| Compound | Space group | Case | Functional | Remark | Average volume per atom [Å3/atom] | measured |
|---|---|---|---|---|---|---|
| AlHfN3Ti3 | P-3m1 | uniaxial strain ε = -1% along [0001] | GGA-PBE | - | 12 | - |
| BaO6SrZr2 | P4/mmm | -0.75% biaxial strain parallel to (001) | rigid-ion Morse (force field) | - | 14 | - |
| ordered In0.5Ga0.5Se | R3m | uniaxial strain ε = +4.5% along [1-100] | r2SCAN+rVV10 | - | 27 | - |
| C3V4Zn | P63/mmc | - | GGA-PBEsol | - | 10 | - |
| FeMnNiPt | Cmmm | - | MACE-MPA-0 (machine-learned potential) | - | 13 | - |
| wurtzite magnesium selenide | - | - | LDA | - | 25 | - |
| SnCuPF | P4/mmm | - | GGA-PBEsol | - | 17 | - |
| hexagonal cadmium telluride | P63mc | +0.8% biaxial strain parallel to (0001) | r2SCAN+rVV10 | - | 35 | unstrained CdTe (F-43m): volume 34.01 Å³/atom (diffraction) |
| CoSe (cobalt(II) selenide) | P63/mmc | - | WC | - | 15 | volume 15.12 Å³/atom (diffraction) |
| NbO6Ta2 | P-3m1 | +2.4% biaxial strain parallel to (0001) | CHGNet 0.3.0 (machine-learned potential) | - | 11 | - |
| MnO4Ru | Pmmm | -1% biaxial strain parallel to (001) | GGA-PBEsol | - | 10 | - |
| ordered Ga0.6Al0.4N | R3m | +1.5% biaxial strain parallel to (0001) | GGA-PBEsol | - | 11 | - |
| NbO6RuSr2 | P4/mmm | -3% biaxial strain parallel to (001) | MACE-MPA-0 (machine-learned potential) | - | 13 | - |
| hcp iron | - | - | GGA-PBE | - | 10 | Fe (Im-3m): volume 11.64 Å³/atom (10 K, diffraction) |
| half-Heusler PtSbSc | - | - | rSCAN | - | 21 | - |
| ordered Si0.5Ge0.5 | Cm | uniaxial strain ε = +1.2% along [010] | GGA-PBEsol | - | 22 | - |
| In2GaN3 | P3m1 | - | PET-OMat-S (machine-learned potential) | - | 15 | - |
| spinel magnesium chromite | - | uniaxial strain ε = -2.4% along [111] | GGA-PBEsol | not the ground state | 10 | unstrained MgCr2O4 (Fd-3m): volume 10.33 Å³/atom (diffraction) |
| L12 Ga3Sc | Pm-3m | - | GGA-PBE | - | 18 | volume 17.17 Å³/atom (diffraction) |
| MoB (molybdenum monoboride) | I41/amd | - | GGA-PBEsol | - | 10 | volume 10.23 Å³/atom (diffraction) |
| CdSnGe2O4 | I4mm | - | rev-vdW-DF2 | - | 16 | - |
| CoGa5Y | P4/mmm | +4.5% biaxial strain parallel to (001) | GGA-PBE | - | 19 | - |
| Al2NiTa | I-4m2 | uniaxial strain ε = -1.5% along [001] | EAM (force field) | doubtful: it relaxed to a cell whose proportions differ from the given one's by over 8% | 15 | - |
| Ti8C5 | R-3m | +0.75% uniaxial strain along [0001] | GFN1-xTB (tight binding) | - | 12 | - |
| beta-iron monoboride | - | +2% biaxial strain parallel to (001) | GGA-PBE | - | 8 | unstrained FeB (Pnma): volume 8.23 Å³/atom (300 K, diffraction) |
| BaZnSe2 | P3m1 | at 1.5 GPa | AM05 | - | 32 | - |
| PbGeMoO6 | P312 | - | PET-MAD-S 1.6 (machine-learned potential) | - | 13 | - |
| Hf2O9SnSr3 | P-3m1 | - | GGA-PBEsol | - | 14 | - |
| zinc blende gallium nitride | F-43m | - | Stillinger-Weber (force field) | - | 11 | GaN (P63mc): volume 11.52 Å³/atom (diffraction) |
| rhombohedral perovskite potassium niobate | - | - | revPBE | - | 14 | KNbO3 (P4mm): volume 12.98 Å³/atom (diffraction) |
| CHfN4Zr4 | R3m | +1.5% biaxial strain parallel to (0001) | GGA-PBE | - | 12 | - |
| wurtzite aluminum arsenide | P63mc | - | r²SCAN | - | 23 | AlAs (F-43m): volume 22.67 Å³/atom (diffraction) |